Simulation summary

Formula & Symmetry & System & Theory & Remark & Result & observed \\
\hline
HfWCSi & R3m, no. 160 & pressure: 5 GPa & LDA & - & mean Fermi velocity ⟨v$_{F}$⟩ 3.605 10⁵ m/s & - \\
TaNbN$_{2}$ & P-3m1, no. 164 & +1.5% equibiaxial strain in (11-20), other strain components zero & PBEsol & doubtful & mean Fermi velocity ⟨v$_{F}$⟩ 4.371 10⁵ m/s & - \\
W & Im-3m & -2.25% uniaxial strain along [111] & LDA & - & mean Fermi velocity ⟨v$_{F}$⟩ 8.084 10⁵ m/s & - \\
HfTe & P6$_{3}$/mmc, no. 194 & - & HSE06 & doubtful & mean Fermi velocity ⟨v$_{F}$⟩ 5.456 10⁵ m/s & - \\
Cu3Au-type Ni$_{3}$Sn & - & -2.4% axial strain in the [001] direction & MS-B86bl & - & mean Fermi velocity ⟨v$_{F}$⟩ 1.550 10⁵ m/s; strain-induced change in total energy 3.159 meV/atom; stress along the uniaxial loading direction (positive for tension) -3.371 GPa & - \\
AgNiIn$_{2}$ & P3m1, no. 156 & - & PBEsol & doubtful & mean Fermi velocity ⟨v$_{F}$⟩ 5.604 10⁵ m/s & - \\
V2C & P-3m1 & - & AM05 & doubtful & mean Fermi velocity ⟨v$_{F}$⟩ 2.053 10⁵ m/s & - \\
SnZn$_{3}$ & Pm-3m, no. 221 & - & r²SCAN & doubtful & mean Fermi velocity ⟨v$_{F}$⟩ 14.13 10⁵ m/s & - \\
HgSnSeTe & Amm2, no. 38 & - & r2SCAN+rVV10 & doubtful & mean Fermi velocity ⟨v$_{F}$⟩ 10.11 10⁵ m/s & - \\
PdCu & Pmmn & - & r2SCAN+rVV10 & - & mean Fermi velocity ⟨v$_{F}$⟩ 4.444 10⁵ m/s & - \\
PtBi & P6$_{3}$/mmc, no. 194 & keeping the PtSb lattice & PBEsol & doubtful & mean Fermi velocity ⟨v$_{F}$⟩ 8.827 10⁵ m/s & - \\
NbPt$_{3}$ & I4/mmm, no. 139 & +2.4% biaxial strain parallel to (001) & vdW-DF3-opt1 & - & mean Fermi velocity ⟨v$_{F}$⟩ 4.412 10⁵ m/s & - \\
ZrIr$_{2}$Co & P4/mmm, no. 123 & -2.4% biaxial strain parallel to (100) & WC & - & mean Fermi velocity ⟨v$_{F}$⟩ 3.986 10⁵ m/s & - \\
omega-Ti & - & -0.5% axial strain in the [0001] direction & r²SCAN & - & mean Fermi velocity ⟨v$_{F}$⟩ 2.120 10⁵ m/s; strain-induced change in total energy 0.318 meV/atom; stress along the uniaxial loading direction (positive for tension) -1.295 GPa & - \\
TiMoN$_{2}$ & P-3m1, no. 164 & - & r²SCAN & doubtful & mean Fermi velocity ⟨v$_{F}$⟩ 3.427 10⁵ m/s & - \\
I & I4/mmm, no. 139 & - & vdW-DF2 & doubtful & mean Fermi velocity ⟨v$_{F}$⟩ 10.20 10⁵ m/s & - \\
Hf2GaC & R3m & at 8 GPa & r²SCAN & - & mean Fermi velocity ⟨v$_{F}$⟩ 6.310 10⁵ m/s & - \\
B2 PbS & - & pressure: 1.5 GPa & r²SCAN & - & mean Fermi velocity ⟨v$_{F}$⟩ 4.178 10⁵ m/s & - \\
Ni$_{3}$Mg & I4/mmm, no. 139 & keeping the Pd$_{3}$Mg lattice & PBEsol & - & mean Fermi velocity ⟨v$_{F}$⟩ 1.677 10⁵ m/s; spin polarization near the Fermi level -67.48 %; max. atomic spin moment m$_{s}$ 0.556 μB & - \\
BaSrRhGe & R3m, no. 160 & -3% equibiaxial strain in (0001), other strain components zero & SG4 & doubtful & mean Fermi velocity ⟨v$_{F}$⟩ 2.302 10⁵ m/s & - \\
CaAu$_{2}$ & P6/mmm, no. 191 & - & HSE06 & doubtful & mean Fermi velocity ⟨v$_{F}$⟩ 10.61 10⁵ m/s & - \\
Ga$_{2}$PAs & P4/mmm, no. 123 & keeping the In$_{2}$PAs lattice & r2SCAN+D3(BJ) & - & mean Fermi velocity ⟨v$_{F}$⟩ 6.676 10⁵ m/s & - \\
L12 Fe$_{3}$Ge & - & up-up-down spin configuration & PBEsol & - & mean Fermi velocity ⟨v$_{F}$⟩ 1.473 10⁵ m/s; spin polarization near the Fermi level -4.43 %; max. atomic spin moment m$_{s}$ 1.800 μB & Fe3Ge (Pm-3m): ordered moment 2.2 μB (for Fe, by magnetisation measurements) \\
NiAs-type ZrTe & - & - & MS2 & doubtful & mean Fermi velocity ⟨v$_{F}$⟩ 3.213 10⁵ m/s & - \\